Computed values

| formula | symmetry | system | experiment | functional | magnetization M [μB per atom] |
|---|---|---|---|---|---|
| MnPt | P4/mmm | +2% biaxial strain in the (001) plane | - | PBE | 0.00 |
| SnMn3Rb2O9 | P63/m | - | - | PBE+U | 0.60 |
| NiFePd2O4 | C2/m | - | - | HSE06 | 0.31 |
| MnCr2S4 | C2/m | +2.4% uniaxial strain along [010], other dimensions held | unstrained MnCr2S4 (Fd-3m): saturation moment per atom = 0.1857 μB (powder, 4.2 K, magnetisation) | PW91+U | 0.14 |
| CoNiI4 | C2/m | +2% biaxial strain in the (100) plane | - | rev-vdW-DF2 | 0.48 |
| Ga2MnLa | P4/mmm | - | - | LDA | 0.73 |
| RuLaSr2O6 | R-3 | - | - | PBE | 0.30 |
| Cs3V2CrF12 | Amm2 | - | - | HSEsol | 0.39 |
| Fe3Rb2Cs2O5 | P-1 | - | - | PBE+U | 0.00 |
| RbNiCl3 | P63/mmc | -2.25% biaxial strain in the (0001) plane | - | r2SCAN | 0.40 |
| MnOBr | - | sheet | - | r2SCAN+rVV10 | 1.33 |
| NiRbTlF4 | I4mm | - | - | PBEsol | 0.29 |